SbSCl (Pm) | r2SCAN with spin-orbit coupling | r2SCAN VBM valley splitting: 0.000 meV
ordered Ga0.3Al0.7 (I-4m2, no. 119) | DFT (r2SCAN) | D_calc: 4.01 g cm⁻³ | cohesion energy: 3.34 eV atom⁻¹ | density of states at the Fermi energy: 0.375 per eV per atom
rhombohedral CsGeCl3, temperature: 300, carriers: holes, doping: 18 | phonons at Γ and the response to a field (r2SCAN+rVV10) | relative permittivity εr (static, AMSET input): 11.0 | effective polar-mode energy Epo: 22 meV
CuHfTaS5 (copper hafnium tantalum sulfide) (P21/m, no. 11) | hybrid DFT (HSE06) | calculated electronic band gap: 0.81 eV
Ti2Al7C (titanium aluminum carbide) (R-3m, no. 166) | DFT (r2SCAN) | cell volume per atom: 15.4 A^3/atom
Li-Ca-Cd compound LiCaCd (Imma, no. 74), wavelength: 633, thickness: 10 | DFT (PBEsol) | CIE b*: 10 | C* (CIE L*C*h): 10 | solar absorption efficiency of a flat surface: 23 % | daylight transmittance at a film thickness of 10 nm: 54 % | bandwidth of hyperbolic dispersion: 0.00 eV | variation of reflectance R with polarisation at 633 nm: 15 points
CaBN (C2/m, no. 12) | phonons alone in PBEsol, at 300 K | electron mean free path λ (300 K): 9.6 nm
Y8Ru4N3 (yttrium ruthenium nitride) (P4/mmm, no. 123) | r2SCAN+rVV10 | cell volume per atom: 18.2 A^3/atom
La-Lu-Pd-Ag compound La2Lu4Pd2Ag3 (I4/mmm, no. 139) | DFT (r2SCAN) | D_calc: 9.69 g cm⁻³ | cohesion energy: 4.30 eV atom⁻¹ | density of states at the Fermi energy: 0.831 per eV per atom
LiPSe3 (C2/m, no. 12) | hybrid DFT (HSE06) | calculated minimum direct band gap: 2.14 eV
Rb2K2BeAs2 (rubidium potassium beryllium arsenide) (R-3m, no. 166) | hybrid DFT (HSE06) | calculated minimum direct band gap: 1.45 eV
Sr2SiSe3S (P21, no. 4) | DFT (r2SCAN) | total magnetic moment per atom: 0.00 μB per atom
Hg6Sb2OF12 (P1, no. 1) | r2SCAN with independent particles and HSE06's gap, at long wavelengths | Δn(ω→0) in the IPA: 0.248 | n(0) (IPA): 1.87
La2RuAlSi (lanthanum ruthenium aluminum silicide) (Imm2, no. 44) | DFT (r2SCAN) | calculated electronic band gap: 0.00 eV
β-Ga2Se3 (Cc, no. 9) | r2SCAN+rVV10 | formation enthalpy: -0.69 eV atom⁻¹ [measured: Ga2Se3 (phase not stated): formation enthalpy = -406 kJ/mol (298 K, emf cell)]
Nb2O2Br3Cl (P1) | an independent-particle absorption spectrum (r2SCAN+D4, shifted to HSE06's gap) | ion-clamped dielectric constant within the independent-particle approximation (IPA): 5.34 | calculated blueshift of the optical absorption onset from the electronic band gap: 0.27 eV
CaHTeI (Pmn21, no. 31) | r2SCAN+rVV10 | total magnetic moment per atom: 0.00 μB per atom
PdSnS (palladium tin sulfide) (P213, no. 198) | r2SCAN+rVV10 | cell volume per atom: 19.3 A^3/atom
Na2HgSe2 (sodium mercury selenide) (Ibam, no. 72) | G₀W₀@r2SCAN | lowest direct QP gap from one-shot GW starting from r2SCAN: 2.06 eV | Eg,dir − Eg (G0W0 on r2SCAN): 0.00 eV
AlPO4 (C2221) | r2SCAN+rVV10 | cell volume per atom: 13.7 A^3/atom [measured: AlPO4 (P3121): volume = 12.86 Å³/atom (diffraction)]
Th-Al compound Th2Al (I4/mcm, no. 140) | DFT (r2SCAN) | cell volume per atom: 28.2 A^3/atom
RbTcO3 (Pm-3m) | DFT (r2SCAN) | lowest principal plasma energy: 3.88 eV | solar absorption efficiency of a flat surface: 50 % | luminous transmittance T_lum at a film thickness of 20 nm: 72 %
La3Nb2N6 (lanthanum niobium nitride) (I4/mmm, no. 139) | DFT (r2SCAN) | total magnetic moment per atom: 0.00 μB per atom
Sr2ScO3Cl (P4/nmm, no. 129) | r2SCAN+rVV10 | me*: 0.60 m₀